{"formula": "ReWSe2Te2", "sg": "P3m1", "xc": "DFT-r2SCAN", "net magnetization [μB per atom]": 0.17}
{"formula": "WZrMoHfO8", "sg": "P2", "xc": "CHGNet 0.3.0 (machine-learned potential)", "remark": "without LO-TO splitting", "maximum zone-center phonon frequency (no LO-TO splitting) [cm-1]": 658}
{"formula": "1T-TaS2", "xc": "optB88-vdW", "V/N [Å³/atom]": 19.4, "measured": "TaS2 (Fmm2): volume 35.06 Å³/atom (diffraction)"}
{"formula": "α-PbO2-type TiO2", "case": "uniaxial [001] strain of -1%", "xc": "DFT (LDA)", "unit-cell parameter a [Å]": 4.525, "lattice parameter b [Å]": 5.457, "c-axis lattice parameter [Å]": 4.805, "mass density [g cm⁻³]": 4.471, "mean nearest-neighbour distance [Å]": 1.860, "shortest O nearest-neighbour distance [Å]": 1.860, "measured": "TiO2 (Pbcn): a = 4.531, b = 5.501, c = 4.906 Å (powder, on the paper's own axes); unstrained TiO2 (columbite TiO2-II, Pbcn): density 4.33 g/cm³"}
{"formula": "IrPtSi", "sg": "F-43m", "xc": "DFT-PBEsol", "density of states within about 0.2 eV of the Fermi energy [states/eV per atom]": 0.309, "mean magnitude of the group velocity on the Fermi surface [10⁵ m/s]": 10.11}
{"formula": "LiCoF4", "sg": "P21/c", "case": "-1% uniaxial strain along [100]", "xc": "PBE0", "remark": "not the ground state", "net magnetization [μB per atom]": 0.67}
{"formula": "In4TeSe2S", "sg": "P3m1", "xc": "SevenNet-l3i5+D3(BJ) (machine-learned potential)", "minimum optical phonon frequency ω_min at the Γ point (imaginary modes negative) [cm-1]": 15.76}
{"formula": "Al4C2Sn", "sg": "R3m", "xc": "r²SCAN+rVV10", "density of states within about 0.2 eV of the Fermi energy [states/eV per atom]": 0.207}
{"formula": "beta-Li2SO4", "case": "uniaxial [010] strain of -1.5%", "xc": "DFT-PBEsol", "strain energy [meV atom⁻¹]": 0.439, "uniaxial stress σ (positive in tension) [GPa]": -0.764}
{"formula": "In3GaAl2N6", "sg": "P3m1", "case": "+2.4% biaxial strain in the (11-20) plane", "xc": "DFT-PBEsol", "V/N [Å³/atom]": 13.5}
{"formula": "ZnSiN2", "sg": "P3m1", "xc": "AM05", "reciprocal of the direction-averaged inverse hole effective mass [m_e]": 0.620}
{"formula": "RuHfN2", "sg": "P3m1", "case": "using the HfNbN2 cell parameters", "xc": "DFT-PBE", "calculated band gap E_g [eV]": 0.00}
{"formula": "CaVS3", "sg": "P4mm", "case": "spins ferromagnetic", "xc": "DFT-PBEsol", "remark": "doubtful: it includes the strain energy of another functional's geometry", "ΔE_f [eV atom⁻¹]": -1.14}
{"formula": "PNbAs2I2", "sg": "Imm2", "xc": "DFT-PBEsol", "V/N [Å³/atom]": 26.4}
{"formula": "Co2RhNiP2", "sg": "P-62m", "case": "at 5 GPa", "xc": "DFT-r2SCAN", "maximum site-projected spin moment [μB]": 0.796}
{"formula": "In2ZnSe2Te2", "sg": "C2", "xc": "DFT-r2SCAN", "remark": "doubtful: it includes the strain energy of another functional's geometry", "ΔE_f [eV atom⁻¹]": -0.61}